Calculated properties

## Cd2SeS (#115)
Stillinger-Weber (force field) results
energy of mixing ΔE_mix (reference states: CdS and CdSe, both in space group F-43m): 5.056 meV/atom

## RbHSe (#11)
DFT (PBEsol) results
lowest q = 0 optical phonon frequency ν_opt (minus sign if imaginary): 24.21 cm⁻¹
orientationally averaged electronic relative permittivity εr,∞: 3.212
n_avg (long-wavelength limit, mean over directions): 1.792

## Mg2CdSe2Te (#36)
DFT-LDA results
remark: doubtful: the cell isn't fully relaxed
cell volume per atom: 28.5 Å3/atom

## Ti3Au (#139), in the Ti3Cu lattice
HSE06 hybrid DFT results
calculated energy band gap: 0.00 eV
expt.: unstrained Ti3Au (A15, Pm-3n): band gap 0 eV (a metal, no gap)

## zinc-blende SiC, ε_biax = +1.5% in the (111) plane
WC results
strain energy Es: 8.104 meV/atom
⟨σ∥⟩ (tension positive): 8.263 GPa

## MgY2Ag (#225)
N12 results
average DOS within approximately ±0.2 eV of the Fermi level: 1.413 states/eV per atom
avg. Fermi velocity vF: 2.345 10⁵ m/s
G_Hill: 21.37 GPa
VRH Young's modulus: 56.16 GPa
elastic stiffness constant C11: 66.66 GPa
elastic stiffness constant C12: 42.31 GPa

## CoB (#63)
DFT (PBEsol) results
remark: without LO-TO splitting
highest phonon wavenumber at q = 0 (without LO–TO splitting): 702 cm⁻¹

## W2CuGa (#47)
optPBE-vdW results
remark: doubtful
avg. Fermi velocity vF: 5.215 10⁵ m/s

## gamma-P3N5 (#44), -3% [100] uniaxial strain
r2SCAN meta-GGA results
strain energy Es: 25.30 meV/atom
σ (uniaxial, tension positive): -29.34 GPa

## Al4PN2Sb (#6)
vdW-DF3-opt1 results
cell volume per atom: 15.6 Å3/atom

## Ca4Al6O13 (I-43m)
r2SCAN meta-GGA results
lowest q = 0 optical phonon frequency ν_opt (minus sign if imaginary): 67.08 cm⁻¹

## B2 NiAl, [110], [001] shear strain component = +1.5%
DFT (PBEsol) results
lowest q = 0 optical phonon frequency ν_opt (minus sign if imaginary): 293.4 cm⁻¹

## BaPtS6 (#2)
vdW-DF-cx results
calculated minimum direct band gap: 1.428 eV

## β-cristobalite SiO2 (I-42d), -2% uniaxial strain along [110]
r2SCAN+rVV10 results
calculated energy band gap: 6.62 eV
expt.: unstrained SiO2 (amorphous, fused silica): band gap 9.0 eV (298 K)

## RbMgAgTe2 (#119), -1% [001] uniaxial strain
DD-r2SCANH results
calculated minimum direct band gap: 2.982 eV

## Rb2PdF2I2 (#25)
PET-MAD-S 1.6 (machine-learned potential) results
lowest q = 0 optical phonon frequency ν_opt (minus sign if imaginary): 31.93 cm⁻¹

## TiNbVW (#216), ε_biax = +1.5% in the (001) plane, all other strains zero
DFT (PBEsol) results
remark: without LO-TO splitting
highest phonon wavenumber at q = 0 (without LO–TO splitting): 229 cm⁻¹

## V2NP (#194)
HSE06 hybrid DFT results
average DOS within approximately ±0.2 eV of the Fermi level: 0.513 states/eV per atom
G_Hill: 102.5 GPa
VRH Young's modulus: 269.2 GPa
elastic stiffness constant C11: 314.6 GPa
elastic stiffness constant C12: 146.4 GPa
elastic stiffness constant C13: 235.5 GPa

## CaPt3B (P-6m2)
vdW-DF-C09 results
formation enthalpy: -0.75 eV atom⁻¹

## LuZr3N4 (Pm-3m)
HSE06 hybrid DFT results
remark: doubtful: it includes the strain energy of another functional's geometry
formation enthalpy: -1.90 eV atom⁻¹

## NbPt2 (Immm), +0.8% biaxial strain in the (001) plane
DFT (PBEsol) results
calculated energy band gap: 0.00 eV

## Fe2RuZn3 (#123), in the Fe2RuAl3 lattice
DFT (PBEsol) results
remark: without LO-TO splitting
highest phonon wavenumber at q = 0 (without LO–TO splitting): 280 cm⁻¹

## BaAu (#194)
optB88-vdW results
average DOS within approximately ±0.4 eV of the Fermi level: 0.600 states/eV per atom
highest Γ-point phonon frequency of the simulation cell: 116.6 cm⁻¹

## Ba2HfPtO6 (#225)
DFT (PBEsol) results
remark: doubtful
conduction-band effective mass: 0.46 mₑ

## Sr2SiO4 (#139)
DFT (PBEsol) results
formation enthalpy: -2.94 eV atom⁻¹
expt.: Sr2SiO4 (phase not stated): formation enthalpy -549.99 kcal/mol (298 K)

## InSb-I, ε_biax = +3% in the (111) plane
DFT-LDA results
cell volume per atom: 35.1 Å3/atom
expt.: unstrained InSb (F-43m): volume 34.12 Å³/atom (diffraction)

## Lu3Bi2SbO6 (#12)
optB86b-vdW results
remark: doubtful
average DOS within approximately ±0.4 eV of the Fermi level: 0.182 states/eV per atom

## Ba4ZnCuO6 (#12)
r2SCAN meta-GGA results
formation enthalpy: -2.26 eV atom⁻¹

## c-Zr3N4 (I-43d), +0.5% biaxial strain in the (110) plane
r2SCAN meta-GGA results
strain energy Es: 0.620 meV/atom
⟨σ∥⟩ (tension positive): 1.740 GPa

## NaBaSb (#216)
PET-OMat-S (machine-learned potential) results
cell volume per atom: 41.9 Å3/atom

## Pb3SSe2 (C2/c)
BEEF-vdW results
remark: doubtful
conduction-band effective mass: 0.16 mₑ

## Nb2SSe3 (P3m1)
rVV10 results
formation enthalpy: -0.89 eV atom⁻¹